Simulation summary

Calculations on LuCdSn in F-43m with DFT-PBE yield an E<sub>form</sub> of -0.13 eV per atom.
With DFT-PBEsol, we obtain for Pt3PdSi4 in Pmc21 (-0.5% uniaxial strain along [100]) a density of states N(E) averaged over approximately E<sub>F</sub> ± 0.4 eV of 0.252 states/eV per atom, an energy difference ΔE with respect to the unstrained lattice of 0.143 meV per atom and an axial stress under uniaxial loading (tensile positive) of -0.735 GPa.
With PET-OMat-S (machine-learned potential), we obtain for MgCdSe2 in P3m1 (+0.75% biaxial strain in the (11-20) plane) an energy difference ΔE with respect to the unstrained lattice of 0.664 meV per atom and a half-trace of the in-plane stress tensor (compression negative) of 0.502 GPa.
With DFT-PBEsol, we obtain for Al<sub>5</sub>GaP<sub>6</sub> in P31m (remark: doubtful: it includes the strain energy of another functional's geometry) an E<sub>form</sub> of -0.54 eV per atom.
Calculations on MoReTe<sub>4</sub> in Cm with optB88-vdW yield a density of states N(E) averaged over approximately E<sub>F</sub> ± 0.2 eV of 0.438 states/eV per atom.
Calculations on W2Mo2S3Te5 in Pm with DFT-PBE (remark: doubtful: it includes the strain energy of another functional's geometry) yield an E<sub>form</sub> of -0.37 eV per atom.
Experiment gives InGa3N4 (alloy, P63mc) a band gap of 2.55 eV (film, 105 nm, 295 K, optical transmission). With HSEsol, we obtain for InGa<sub>3</sub>N<sub>4</sub> in P3m1 a theoretical minimum vertical band gap of 1.645 eV.
In the lab, AlAs (F-43m) shows a band gap of 2.16 eV. With DFT-HSE06, we obtain for wurtzite AlAs a theoretical E<sub>g</sub> of 2.44 eV.